First-principles data

CaCu5-type LaNi₅ (No. 191), under biaxial strain of +0.5% in the (0001) plane by LDA → volume per atom 13 Å3/atom [lab value: unstrained LaNi5 (P6/mmm): volume = 14.42 Å³/atom (diffraction)]